DFT results

1. LiNbO2S (space group Cc, monoclinic): PBEsol unit cell dimension a 9.527 angstrom, b 5.649 angstrom, cell length c 6.136 angstrom, calculated density 4.122 g/cm^3, average distance from each atom to its closest neighbor 2.000 angstrom, cell angle beta (conventional cell) 126.9 °
2. InBP2 (space group P-4m2): PBE unit cell dimension a 3.595 angstrom, cell length c 5.589 angstrom, calculated density 4.313 g/cm^3, average distance from each atom to its closest neighbor 2.188 angstrom, shortest In–neighbor distance in the first coordination shell 2.502 angstrom, d_max from In to its first coordination shell 2.502 angstrom
3. hafnium zirconium oxide HfZr3O8 (space group P-4m2, tetragonal): PBE unit cell dimension a 3.614 angstrom, cell length c 10.54 angstrom, calculated density 7.002 g/cm^3, average distance from each atom to its closest neighbor 2.076 angstrom
4. RuIn3 intermetallic (space group P42/mnm, tetragonal), ε_[001] = +3%, uniaxial: r2SCAN unit cell dimension a 6.970 angstrom, cell length c 7.526 angstrom, calculated density 8.094 g/cm^3, average distance from each atom to its closest neighbor 2.673 angstrom, shortest In–neighbor distance in the first coordination shell 2.632 angstrom, d_max from In to its first coordination shell 2.809 angstrom; vs measured: unstrained RuIn3 (P42/mnm): a = 7.003, c = 7.247 Å (diffraction)
5. NaNbSe2 (space group P63/mmc), -2.4% biaxial strain in the (0001) plane: PBEsol unit cell dimension a 3.432 angstrom, cell length c 15.13 angstrom, calculated density 5.890 g/cm^3, average distance from each atom to its closest neighbor 2.666 angstrom, shortest Nb–neighbor distance in the first coordination shell 2.587 angstrom, d_max from Nb to its first coordination shell 2.587 angstrom; vs measured: unstrained NaNbSe2 (P63/mmc): a = 3.476, c = 15.366 Å (diffraction)
6. CaMn2SbBi (space group P3m1): LDA unit cell dimension a 4.240 angstrom, cell length c 7.514 angstrom, calculated density 6.822 g/cm^3, average distance from each atom to its closest neighbor 2.662 angstrom
7. rubidium sodium lead chloride RbNaPb2Cl6 (space group P4/mmm, tetragonal): LDA unit cell dimension a 5.491 angstrom, cell length c 11.01 angstrom, calculated density 3.678 g/cm^3, average distance from each atom to its closest neighbor 2.972 angstrom
8. Au3Ga3Sn2 intermetallic (space group Pmm2, orthorhombic): PBE (remark: doubtful) unit cell dimension a 4.765 angstrom, cell length c 5.024 angstrom, first-shell ⟨d⟩ at the Sn site 2.991 angstrom
9. indium gallium arsenide In2GaAs3 (space group P63mc, hexagonal), -1% biaxial strain parallel to (0001): PBE unit cell dimension a 4.221 angstrom, cell length c 21.21 angstrom, calculated density 5.319 g/cm^3, average distance from each atom to its closest neighbor 2.575 angstrom, shortest As–neighbor distance in the first coordination shell 2.500 angstrom, d_max from As to its first coordination shell 2.684 angstrom
10. scandium aluminum nitride ScAlN2 (space group R-3m, rhombohedral), at a pressure of 12 GPa: PBEsol unit cell dimension a 2.986 angstrom, cell length c 14.47 angstrom, calculated density 4.456 g/cm^3, average distance from each atom to its closest neighbor 2.077 angstrom
11. Ge2BiSb3Te8 (space group Pm), -2% biaxial strain in the (001) plane: rev-vdW-DF2 unit cell dimension a 7.308 angstrom, b 4.208 angstrom, cell length c 14.34 angstrom, calculated density 6.650 g/cm^3, average distance from each atom to its closest neighbor 2.962 angstrom, shortest Ge–neighbor distance in the first coordination shell 2.815 angstrom
12. Cu2FeSnS4 (space group Fmm2): PBE unit cell dimension a 7.732 angstrom, b 7.735 angstrom, cell length c 10.73 angstrom, calculated density 4.449 g/cm^3, average distance from each atom to its closest neighbor 2.323 angstrom, shortest Fe–neighbor distance in the first coordination shell 2.290 angstrom; vs measured: Cu2FeSnS4 (stannite, I-42m): density = 4.4 g/cm³ (mineral specific gravity)
13. copper chromium oxide CuCr2O4 (space group Fd-3m, cubic): PBEsol unit cell dimension a 8.243 angstrom, calculated density 5.492 g/cm^3, average distance from each atom to its closest neighbor 1.959 angstrom; vs measured: a = 8.35 Å (spinel); CuCr2O4 (tetragonal, I41/amd): density = 5.4 g/cm³ (298 K)
14. P2Se5 (space group Fdd2): PBEsol unit cell dimension a 10.09 angstrom, b 22.46 angstrom, cell length c 6.884 angstrom, calculated density 3.889 g/cm^3, average distance from each atom to its closest neighbor 2.171 angstrom, shortest Se–neighbor distance in the first coordination shell 2.080 angstrom
15. CdGeO3 (space group R-3c, rhombohedral): PBEsol unit cell dimension a 5.279 angstrom, cell length c 12.93 angstrom, calculated density 7.440 g/cm^3, average distance from each atom to its closest neighbor 1.974 angstrom, shortest O–neighbor distance in the first coordination shell 1.921 angstrom, d_max from O to its first coordination shell 1.921 angstrom; vs measured: CdGeO3 (diopside type, C2/c): density = 5.7 g/cm³ (direct density measurement)
16. hexagonal TaSi2, -1.5% biaxial strain parallel to (11-20): PBEsol unit cell dimension a 4.720 angstrom, cell length c 6.457 angstrom, calculated density 9.381 g/cm^3, average distance from each atom to its closest neighbor 2.534 angstrom, shortest Si–neighbor distance in the first coordination shell 2.517 angstrom, d_max from Si to its first coordination shell 3.316 angstrom; vs measured: unstrained TaSi2 (P6222): density = 9.08 g/cm³; unstrained TaSi2 (hexagonal, P6222): a = 4.784, c = 6.57 Å
17. ZnHgSeTe (space group Pmm2), -0.5% biaxial strain in the (100) plane: PBE unit cell dimension a 4.372 angstrom, b 4.384 angstrom, cell length c 6.215 angstrom, calculated density 6.586 g/cm^3, average distance from each atom to its closest neighbor 2.616 angstrom, shortest Se–neighbor distance in the first coordination shell 2.543 angstrom
18. Li6CSe (space group P-6m2): r2SCAN (remark: doubtful) unit cell dimension a 4.056 angstrom, cell length c 7.359 angstrom, mean Se-site bond distance (CN = 11) 2.672 angstrom
19. LuLa6Ni3 (space group P63mc): PBE unit cell dimension a 10.03 angstrom, cell length c 6.357 angstrom
20. Sn2GeC (space group P-4m2, tetragonal), -1% biaxial strain parallel to (001): r2SCAN unit cell dimension a 3.894 angstrom, cell length c 5.709 angstrom, calculated density 6.178 g/cm^3, average distance from each atom to its closest neighbor 2.353 angstrom, shortest C–neighbor distance in the first coordination shell 2.285 angstrom, d_max from C to its first coordination shell 2.285 angstrom
21. PtCd2Zn (space group P4/mmm), +1% uniaxial strain along [001]: PBEsol unit cell dimension a 3.466 angstrom, cell length c 5.717 angstrom, calculated density 11.74 g/cm^3, average distance from each atom to its closest neighbor 2.833 angstrom, shortest Pt–neighbor distance in the first coordination shell 2.830 angstrom, d_max from Pt to its first coordination shell 2.858 angstrom
22. In3GaSbBi3 (space group Pmm2, orthorhombic), ε_[100] = -0.5%, uniaxial: PBEsol unit cell dimension a 4.792 angstrom, b 4.832 angstrom, cell length c 9.608 angstrom, calculated density 8.679 g/cm^3, average distance from each atom to its closest neighbor 3.051 angstrom, shortest Bi–neighbor distance in the first coordination shell 3.049 angstrom
23. TiF2Br2 (space group Cmmm, orthorhombic), -2% biaxial strain parallel to (010): PBE+D3(BJ) unit cell dimension a 3.832 angstrom, b 16.09 angstrom, cell length c 3.827 angstrom, calculated density 3.458 g/cm^3, average distance from each atom to its closest neighbor 2.114 angstrom, shortest Br–neighbor distance in the first coordination shell 2.412 angstrom
24. tetragonal InTe (space group I4/mcm): PBE unit cell dimension a 8.596 angstrom, cell length c 7.198 angstrom, calculated density 6.054 g/cm^3, average distance from each atom to its closest neighbor 3.038 angstrom, shortest Te–neighbor distance in the first coordination shell 2.851 angstrom, d_max from Te to its first coordination shell 2.851 angstrom; vs measured: a = 8.437, c = 7.139 Å (TlSe type, tetragonal), density = 6.29 g/cm³ (tetragonal)
25. InGaPSb (space group R3m, rhombohedral): PBEsol unit cell dimension a 4.229 angstrom, cell length c 41.81 angstrom, calculated density 5.190 g/cm^3, average distance from each atom to its closest neighbor 2.516 angstrom, shortest P–neighbor distance in the first coordination shell 2.360 angstrom, d_max from P to its first coordination shell 2.575 angstrom
26. niobium molybdenum nitride NbMoN2 (space group P-3m1, trigonal), +2% biaxial strain parallel to (0001): r2SCAN unit cell dimension a 2.946 angstrom, cell length c 5.701 angstrom, calculated density 8.406 g/cm^3, average distance from each atom to its closest neighbor 2.212 angstrom, shortest N–neighbor distance in the first coordination shell 2.205 angstrom, d_max from N to its first coordination shell 2.233 angstrom
27. MnIr3 intermetallic (space group Cmcm, orthorhombic), +1% biaxial strain parallel to (001): PBEsol unit cell dimension a 5.434 angstrom, b 9.418 angstrom, cell length c 4.241 angstrom, calculated density 19.33 g/cm^3, average distance from each atom to its closest neighbor 2.622 angstrom, shortest Ir–neighbor distance in the first coordination shell 2.622 angstrom
28. WTiO4 (space group Cmmm), +3% uniaxial strain along [001]: PBEsol unit cell dimension a 6.573 angstrom, b 6.787 angstrom, cell length c 2.924 angstrom, calculated density 7.528 g/cm^3, average distance from each atom to its closest neighbor 1.972 angstrom, shortest W–neighbor distance in the first coordination shell 1.952 angstrom
29. cadmium mercury telluride Cd3HgTe4 (space group Pm, monoclinic), ε_[010] = -1.5%, uniaxial: PBE unit cell dimension a 7.679 angstrom, b 4.604 angstrom, cell length c 8.127 angstrom, calculated density 6.059 g/cm^3, average distance from each atom to its closest neighbor 2.852 angstrom, shortest Cd–neighbor distance in the first coordination shell 2.848 angstrom
30. Ga4Al4NP7 (space group Cm, monoclinic): PBE unit cell dimension a 24.94 angstrom, b 3.821 angstrom, cell length c 6.581 angstrom, calculated density 3.283 g/cm^3, average distance from each atom to its closest neighbor 2.271 angstrom, cell angle beta (conventional cell) 94.91 °
31. NiSe (space group P42/mmc), +1.5% uniaxial strain along [001]: r2SCAN unit cell dimension a 3.468 angstrom, cell length c 6.160 angstrom, calculated density 6.173 g/cm^3, average distance from each atom to its closest neighbor 2.319 angstrom, shortest Ni–neighbor distance in the first coordination shell 2.319 angstrom, d_max from Ni to its first coordination shell 2.319 angstrom; vs measured: unstrained NiSe (mäkinenite (γ), R3m): density = 7.22 g/cm³ (calculated from X-ray cell)
32. NbReSi4 (space group C2/m), +0.8% biaxial strain in the (001) plane: PBE unit cell dimension a 8.628 angstrom, b 3.255 angstrom, cell length c 6.489 angstrom, calculated density 7.720 g/cm^3, average distance from each atom to its closest neighbor 2.641 angstrom, shortest Nb–neighbor distance in the first coordination shell 2.647 angstrom